Computed values

Task: estimate the DFT-HSE06 result for BeZnTe2 in R3m (+4.5% biaxial strain in the (0001) plane).
Answer: calculated Eg^dir 2.404 eV

Measurements on unstrained BaO (NaCl type, Fm-3m) find a smallest direct gap of 3.98 eV (single crystal, 2 K, direct gap at X point).
Q: What does HLE17 give for rock-salt BaO in Fm-3m (uniaxial strain ε = +0.8% along [001])?
A: The calculated Eg^dir is 3.193 eV.

Experimentally, unstrained SnSe (orthorhombic, Pnma) has a smallest direct gap of 1.2 eV (300 K).
Task: estimate the evGW@r²SCAN result for alpha-SnSe (uniaxial strain ε = -0.8% along [100]).
Answer: calculated Eg^dir 1.347 eV

Task: estimate the sX-LDA result for AsNO in P-4.
Answer: calculated Eg^dir 3.170 eV

Task: estimate the DFT-HSE06 result for Mg3ZnO4 in Cmmm (pressurized to 2 GPa).
Answer: calculated Eg^dir 5.434 eV

In experiments on Sr3NSb (Pm-3m), the band gap is 1.15 eV (powder, diffuse reflectance).
Q: What does DFT-HSE06 give for antiperovskite Sr3NSb in Pm-3m?
A: The calculated Eg^dir is 0.973 eV.

Task: estimate the B3LYP result for YSeF in P4/nmm.
Answer: calculated Eg^dir 2.869 eV

Task: estimate the r²SCAN+D3(BJ) result for AsF3 in Ama2.
Answer: calculated Eg^dir 6.248 eV